First-principles data

At the LDA level, 8H-SiC in P63mc shows a cell volume per atom of 10.1 Å³/atom. When it is measured, the volume is 10.34 Å³/atom (8-layer polytype, diffraction).

At the LDA level, MoZrH in Amm2, #38 shows a cell volume per atom of 12.7 Å³/atom.